Computed values

## 2H-Au(0001) slab, 12.2 Å slab
DFT (PBEsol) results
remark: doubtful: the k-mesh, or the interpolation on it, may be too coarse
work function Φ: 5.39 eV
lab value: Au (Fm-3m): work function = 5.22 eV

## Cd6S5Se [P3m1]
DFT (PBE) results
a-axis lattice constant: 4.230 Å
c lattice constant: 20.68 Å

## Ti4IrNi3Si4 [Pm], neutral missing titanium atom (next to 2 Ir, 4 Ni and 5 Si), supercell of 24 atoms
r2SCAN meta-GGA results
average nearest-neighbor outward relaxation at the defect site: -0.028 Å
largest atomic shift in the host crystal: 0.118 Å

## Ag3Au3Sn2 [P-6m2]
DFT-LDA results
remark: doubtful
average DOS within approximately ±0.4 eV of the Fermi level: 0.269 states/eV per atom

## ordered In0.75Ga0.25Se [Cm], +1% biaxial strain in the (10-10) plane
rVV10 results
a-axis lattice constant: 7.030 Å
b: 4.005 Å
c lattice constant: 16.64 Å

## SnPtTe4(100) slab [C2/m], 21.9 Å slab
DFT (PBE) results
computed electronic band gap: 0.00 eV

## Y3AsP2 [Immm]
DFT (PBEsol) results
V/N: 22.6 Å3/atom

## L12 ScPd3, neutral missing scandium atom, supercell of 32 atoms
DFT (PBEsol) results
remark: doubtful
average DOS within approximately ±0.4 eV of the Fermi level: 0.729 states/eV per atom

## Li3Al2(0001) slab [R-3m], 18.8 Å slab
PBE+D3(BJ) results
average DOS within approximately ±0.2 eV of the Fermi level: 0.387 states/eV per atom

## Si2GeP4 [P21/m]
DFT (PBE) results
V/N: 22.7 Å3/atom

## HfTaSe4, bismuth substitutional on selenium (next to 2 Hf and 1 Ta) in a sheet, x_Bi = 4.17%
DFT-LDA results
remark: doubtful
work function Φ: 5.18 eV

## BiInSe3 [R3m], free-standing 2D crystal, 1 layer thick
PBEsol+D3(BJ) results
remark: doubtful
VBM depth below vacuum: 6.11 eV

## CsZnBP2O8 [P-1]
DFT-LDA results
a-axis lattice constant: 7.434 Å
b: 7.670 Å
c lattice constant: 7.869 Å
lab value: a = 7.506, b = 7.914, c = 8.038 Å (on the paper's own axes)

## Ta2Mo2O11 [R-3m], sheet, 1 layer
PBE+D3(BJ) results
cleavage energy: 0.47 J/m2

## Ti2HfCN2 [I4/mmm], (110) surface, 4.4 Å film
DFT (PBE) results
mean distance to the closest neighbouring atom: 2.102 Å
film thickness measured between the outermost atomic centers: 2.297 Å
minimum interatomic distance: 2.049 Å

## ordered YGaAl0.5In0.5N3 [P1], neutral missing yttrium atom (site 1 of 2), 36-atom supercell, referenced to the pure elements
r2SCAN meta-GGA results
remark: doubtful: it includes the strain energy of another functional's geometry
E_form: 8.97 eV

## γ-Ge3N4 [Fd-3m]
PET-MAD-S 1.6 (machine-learned potential) results
V/N: 9.9 Å3/atom

## KAlMo2O8(10-10) slab [P-3m1], 4.9 Å slab
r2SCAN meta-GGA results
computed electronic band gap: 0.57 eV

## Sn3PbSeS3 [P4/mmm]
PET-OMat-S (machine-learned potential) results
bulk elastic modulus: 53 GPa

## ThTiB4 [Cmmm], hafnium substitutional on thorium, 1 out of 4
r2SCAN meta-GGA results
a-axis lattice constant: 7.513 Å
b: 9.620 Å
c lattice constant: 3.646 Å
mean distance between the dopant and its 18 nearest neighbours: 2.844 Å
change in average atomic volume: -3.904 %

## ordered Ta0.5Nb0.5N(010) slab [Pmc21], 11.5 Å slab
DFT (PBE) results
work function Φ: 3.87 eV

## In2AlSb3 [P3m1], neutral Sb vacancy (next to 4 In), 24-atom cell, from the pure elements
DFT-LDA results
E_form: 2.15 eV

## NiCuSe2S2 [P2/m]
DFT (PBEsol) results
V/N: 16.6 Å3/atom

## NiAuSn8 [C222]
SevenNet-0 (machine-learned potential) results
bulk elastic modulus: 52 GPa

## LaIrSi3 [I4mm], neutral missing silicon atom (4-fold site), 25-atom supercell, referenced to the pure elements
SevenNet-l3i5 (machine-learned potential) results
E_form: 1.37 eV

## NbSe2 [P63/mmc]
rSCAN results
average DOS within approximately ±0.4 eV of the Fermi level: 0.572 states/eV per atom

## lautite (CuAsS), (100) face, 22.9 Å slab
r2SCAN meta-GGA results
remark: doubtful: it includes the strain energy of another functional's geometry
specific surface energy: 0.44 J/m2

## Zr3CN2 [P-3m1], neutral N vacancy, 24-atom cell, from the pure elements
DFT (PBEsol) results
E_form: 3.39 eV

## NaTl-type LiZn
DFT (PBEsol) results
average DOS within approximately ±0.4 eV of the Fermi level: 0.315 states/eV per atom

## ordered Ga0.75Al0.25N [P-43m], lead substitutional on aluminum, 1 out of 4
DFT (PBEsol) results
remark: doubtful: the moment doesn't fit the electron count, so bands are partly filled on this k-mesh
total magnetic moment per cell: 0.594 μB
highest spin magnetic moment among all atomic sites: 0.088 μB

## ordered ZnSe0.6Te0.4(100) slab [Imm2], 8.2 Å slab
DFT (PBEsol) results
mean distance to the closest neighbouring atom: 2.439 Å
film thickness measured between the outermost atomic centers: 6.906 Å
minimum interatomic distance: 2.387 Å

## ordered In0.5Ga0.5N, (010) surface slab, thickness t ≈ 12 Å (ordered-cell indices)
DFT (PBEsol) results
computed min. direct gap: 0.524 eV